compound; symmetry; case; theory; remark; V/N [Å³/atom]; experiment
PdSiTe; Pca21; +3% biaxial strain in the (100) plane; SevenNet-l3i5 (machine-learned potential); -; 20.7; -
Sr2Rh2Ni; Immm; -; r²SCAN; -; 21.6; -
CaYSeS; P4mm; -; HSE06; -; 23.1; -
TiWAl6; C2/m; -; MACE-MPA-0 (machine-learned potential); -; 14.9; -
Pt10SnPb; Pmmm; -; HSE06; -; 16.1; -
C10H8I2N2Pt; C2/c; -; PET-OMat-S+D3(BJ) (machine-learned potential); doubtful: it relaxed to a cell whose proportions differ from the given one's by over 8%; 12.3; volume = 13.24 Å³/atom (295 K, diffraction)
YPd2Tl3; P6/mmm; -; PET-OMAD-S (machine-learned potential); -; 22.1; -
NbCo2Ge; Fm-3m; -; r²SCAN; -; 13.1; -
SiCoGe; Pnma; -; GGA-PBEsol; -; 13.8; -
Ga5Al3TeSe7; P3m1; -0.75% biaxial strain in the (0001) plane; r²SCAN+D3(BJ); -; 25.1; -
In4NP2As; Pm; -; r²SCAN; -; 23.4; -
Y2FeAu; P4/mmm; +0.75% biaxial strain in the (001) plane; SevenNet-0 (machine-learned potential); -; 22.0; -